DFT results

Compound & Space group & Case & measured & Theory & Calculated band gap [eV] \\
\hline
Cs3Li2I5 & Imm2, no. 44 & - & - & DFT (r2SCAN) & 4.39 \\
CdMgSn & P4/nmm, no. 129 & on the lattice of CdMnSn & - & hybrid DFT (HSE06) & 0.00 \\
Ba2SeH2 & I4/mmm, no. 139 & +1% biaxial strain in the (100) plane, other dimensions held & - & HISS & 3.21 \\
Ba4BiAsO8 & Cmmm & +0.75% uniaxial strain along [100] & - & HISS+SOC & 2.96 \\
NaLiGa2S4 & I-4, no. 82 & - & - & rev-vdW-DF2 & 2.76 \\
Cd2Si & Fm-3m & - & - & DFT (r2SCAN) & 0.00 \\
Hf3ZrSi2 & Fmm2, no. 42 & - & - & SCAN & 0.00 \\
Hf4ZrS9Te & P3m1, no. 156 & +3% uniaxial strain along [11-20] & - & r2SCAN+SOC & 0.00 \\
Y2In2AlN5 & R-3m & - & - & TASK & 2.41 \\
Ca5Mg & P4/mmm, no. 123 & - & - & WC & 0.00 \\
AlB3N4 & P-43m, no. 215 & -3% uniaxial strain along [111] & - & DFT (LDA) & 3.20 \\
In6BiPt3 & Cm, no. 8 & - & - & DFT-PBEsol & 0.00 \\
Cu2Si2S3O3 & Pmm2, no. 25 & - & - & r2SCAN+D3(BJ) & 0.00 \\
Ti3InN & Pm-3m & - & - & vdW-DF-cx & 0.00 \\
CsZnSbBr6 & P312, no. 149 & - & - & SCAN+rVV10 & 3.20 \\
SrMg2PAs & I4mm, no. 107 & - & - & hybrid DFT (HSE06) & 1.16 \\
NiAu2Si & I4/mmm, no. 139 & - & - & DFT (r2SCAN) & 0.00 \\
Sc2S3 & R-3c & - & Sc2S3 (Fddd): band gap 2.8 eV & TPSSh & 2.33 \\
Al2Tl2SSe3 & P3m1, no. 156 & -2% biaxial strain in the (0001) plane & - & HISS & 0.38 \\
Sn5GeSi3C & Cm & - & - & r2SCAN+SOC & 0.00 \\
antifluorite K2Te & - & - & - & hybrid DFT (HSE06) & 2.92 \\
SnGe2C & R3m, no. 160 & +1% biaxial strain in the (0001) plane & - & DFT (r2SCAN) & 0.00 \\
chalcopyrite ZnSiP2 & - & +2% biaxial strain in the (100) plane, other dimensions held & unstrained ZnSiP2 (I-42d): band gap 2.07 eV (experimental pseudodirect gap quoted from Landolt-Börnstein) & hybrid DFT (HSE06) & 2.11 \\
RuO4 & C2/c, no. 15 & - & - & HSE06+D3 & 3.88 \\